| Crystal | Space group | System | Functional | Remark | Result | lab value |
|---|---|---|---|---|---|---|
| K$_{2}$NaGaP$_{2}$ | Ibam, orthorhombic | +1.5% uniaxial strain along [010] | PBE+D4 | - | atomic volume 25.4 Å3/atom | unstrained K2NaGaP2 (Ibam): volume = 25.56 Å³/atom (diffraction) |
| Sr$_{4}$RuIrO$_{8}$ | C2/m, monoclinic | -3% biaxial strain in the (010) plane | DFT-r2SCAN | - | N(E) within ~0.4 eV of E$_{F}$ 0.301 states/eV per atom; near-E$_{F}$ spin polarization 6.62 % | - |
| RuIr2Si6 | P-3m1 | - | MACE-MPA-0 (machine-learned potential) | - | lowest ω$_{opt}$(Γ) (< 0 if imaginary) 22.24 cm^-1 | - |
| YNbO4 | Cmmm | - | DFT-PBE | - | atomic volume 13.5 Å3/atom | YNbO4 (C2/c): volume = 12.36 Å³/atom (diffraction) |
| ordered Sn$_{0.5}$Si$_{0.5}$C | P$\bar{4}$m2, tetragonal | +2.4% biaxial strain in the (001) plane, other dimensions held | DFT-PBE | - | lowest ω$_{opt}$(Γ) (< 0 if imaginary) 228.8 cm^-1; direction-averaged optical dielectric constant 8.939; static refractive index n(0) averaged over directions 2.990 | - |
| SrTiNi$_{2}$As$_{2}$ | R3m, rhombohedral | - | DFT-PBEsol | - | density 6.178 g/cm³; average distance from each atom to its closest neighbor 2.429 Å; a 4.028 Å; c 23.11 Å; mean first-shell distance ⟨R⟩ for the As site 2.422 Å | - |
| MgAl2S2Se2 | R-3m | -2.4% biaxial strain in the (0001) plane, other dimensions held | DFT (LDA) | - | hole effective mass (harmonic mean over directions) 0.826 m_0; strain energy E$_{s}$ 11.25 meV atom⁻¹; mean in-plane normal stress in the tension-positive convention -3.614 GPa | - |
| ZrTiO4 | P2/c | - | DFT-HSE06 | - | calculated band gap E$_{g}$ 4.37 eV | ZrTiO4 (alloy, Pbcn): band gap = 3.65 eV (diffuse reflectance at room temperature) |
| B2 HfIr | Pm$\bar{3}$m, cubic | - | rVV10 | doubtful: the cell is unstable against strain in DFT | elastic stiffness c11 174.2 GPa; elastic stiffness c12 209.1 GPa; elastic stiffness c44 67.32 GPa | - |
| W$_{2}$NbMoGe$_{2}$Si$_{6}$ | Pm, monoclinic | -1% biaxial strain in the (001) plane | DFT-PBEsol | - | N(E) within ~0.4 eV of E$_{F}$ 0.233 states/eV per atom; strain energy E$_{s}$ 4.188 meV atom⁻¹; mean in-plane normal stress in the tension-positive convention -4.781 GPa | - |
| GeSi2N4 | Pm | +2.4% biaxial strain in the (100) plane | GFN1-xTB (tight binding) | - | hole effective mass (harmonic mean over directions) 2.046 m_0; strain energy E$_{s}$ 12.78 meV atom⁻¹; mean in-plane normal stress in the tension-positive convention 7.120 GPa | - |
| Co$_{2}$NiSi$_{6}$ | P$\bar{3}$m1, trigonal | - | DFT-r2SCAN | - | N(E) within ~0.2 eV of E$_{F}$ 0.219 states/eV per atom | - |
| tantalum | Im$\bar{3}$m, cubic | - | DFT-PBEsol | - | atomic volume 17.7 Å3/atom | volume = 18.06 Å³/atom (diffraction) |
| Bi1 Br2 F2 Na1 | P4mm | - | DFT-PBEsol | - | calculated minimum vertical band gap 1.506 eV | - |
| ZrV4N5 | I4/mmm | - | DFT-PBE | - | N(E) within ~0.2 eV of E$_{F}$ 0.650 states/eV per atom | - |
| gray antimony (Sb) | - | -1.5% biaxial strain in the (10-10) plane | PET-OMat-S (machine-learned potential) | - | strain energy E$_{s}$ 2.215 meV atom⁻¹; mean in-plane normal stress in the tension-positive convention -0.768 GPa | - |